DFT results

Ge2SSe [P21/m, no. 11], two-dimensional (2D) nanosheet, 3-layer / LDA / calculated direct gap Eg,dir 0.779 eV [experimental value: bulk Ge2SSe (alloy, Pnma): smallest direct gap 1.38 eV (polarised absorption and photoreflectance)]
3R-MoS2, two-dimensional (2D) nanosheet, 3-layer / rev-vdW-DF2 / harmonic mean of the directional hole effective masses 0.868 mₑ
In2Bi intermetallic [P-6m2, no. 187], neutral vacancy on the indium sublattice (VIn) (11-fold site), Bi-rich case, periodic cell with 27 atoms / PBE (remark: doubtful: it includes the strain energy of another functional's geometry) / defect formation enthalpy ΔHf 0.12 eV
cesium lead oxide Cs2PbO3 [Cmcm, no. 63], nitrogen atom occupying an oxygen lattice site (NO) (3-fold site), with 16.7% nitrogen / PBEsol / net magnetic moment of the simulation cell (spin only) 1 Bohr magnetons
magnesium zinc oxide Mg4ZnO5 [I4/m, no. 87], lithium atom occupying a zinc lattice site (LiZn), 1-in-4 replacement / r2SCAN / net magnetic moment of the simulation cell (spin only) 0.996 Bohr magnetons / largest on-site spin moment 0.143 Bohr magnetons
(111) cuprite-type Ag2O surface, thickness t = 8.1 Å / PBEsol / electron affinity (EA) 4.57 eV
yttrium tantalum carbide YTaC2 [R-3m, no. 166], (11-20) facet, thickness t = 8.1 Å / r2SCAN / density of states within about 0.2 eV of the Fermi energy 0.256 states/eV per atom
hafnium tantalum carbide HfTa2C3 [Immm, no. 71] / PBEsol+SOC / density of states within about 0.4 eV of the Fermi energy 0.285 states/eV per atom
AlZr [P-6m2], (11-20) surface, 7.7 Å film / PBE / electron work function 3.15 eV
PtCoO2 [R-3m], neutral Co vacancy, 28-atom cell / PBEsol / density of states within about 0.4 eV of the Fermi energy 0.489 states/eV per atom
InGa2AlO6 [R3], neutral H interstitial, 40-atom cell, from the pure elements / PBE / defect formation enthalpy ΔHf 1.68 eV
WSTe [R3m, no. 160], two-dimensional (2D) nanosheet, 2-layer / PBE+D3(BJ) / mean distance to the closest neighbouring atom 2.525 Å / distance between the outermost atomic planes 9.955 Å / mean spacing of neighbouring layers 6.548 Å
Fe2CoNi intermetallic [I-4m2, no. 119], (100) facet, thickness t = 3.5 Å / MACE-MPA-0 (machine-learned potential) / specific surface energy 2.12 J/m2
Sc2SeTe2, two-dimensional (2D) nanosheet / HSE03 / calculated band gap 1.12 eV
TiTaRu4Al2 intermetallic [R-3m, no. 166] / PBEsol / E_f -0.73 eV atom⁻¹
molybdenum tungsten silicide MoWSi4 [P4/nmm, no. 129], (100) facet, thickness t = 6.4 Å / PBE / electron work function 4.79 eV
Pb2TeSe, two-dimensional (2D) nanosheet / PBEsol / E_f -0.32 eV atom⁻¹
ZnPTe3 [C2/m, no. 12] / PBE+D2 (remark: doubtful: the gap is so narrow that the bands may be crossed or inverted) / calculated direct gap Eg,dir 0.353 eV
TiSiC2 [P3m1, no. 156], arsenic atom occupying a carbon lattice site (AsC) (site 6 of 6), 1-in-24 replacement / PBEsol (remark: doubtful: the moment doesn't fit the electron count, so bands are partly filled on this k-mesh) / net magnetic moment of the simulation cell (spin only) 0.874 Bohr magnetons / largest on-site spin moment 0.083 Bohr magnetons
AlCuPBr [R3m, no. 160] / rev-vdW-DF2 / cell parameter a 3.754 Å / length of lattice vector c 20.40 Å / calculated density 4.030 g cm⁻³ / mean distance to the closest neighbouring atom 2.368 Å / mean spacing of neighbouring layers 6.801 Å
EuGa4 [I4/mmm] / r2SCAN / total magnetic moment per atom 1.38 Bohr magnetons per atom [experimental value: saturation moment per atom 1.4 μB (BaAl4-type tetragonal, single crystal, in a saturating field, 2 K, isothermal magnetisation)]
titanium silicide TiSi [Cmmm, no. 65], (100) facet, thickness t = 9.1 Å / vdW-DF-cx (remark: doubtful: it includes the strain energy of another functional's geometry) / specific surface energy 2.01 J/m2
Cd5SSe4 [Imm2, no. 44], neutral lithium interstitial defect (Li_i), 30-atom supercell, elemental reference states / PBE+D3 (remark: doubtful: it includes the strain energy of another functional's geometry) / defect formation enthalpy ΔHf -0.56 eV
SrFe2HfO6 [R3] / BLYP / largest on-site spin moment 3.666 Bohr magnetons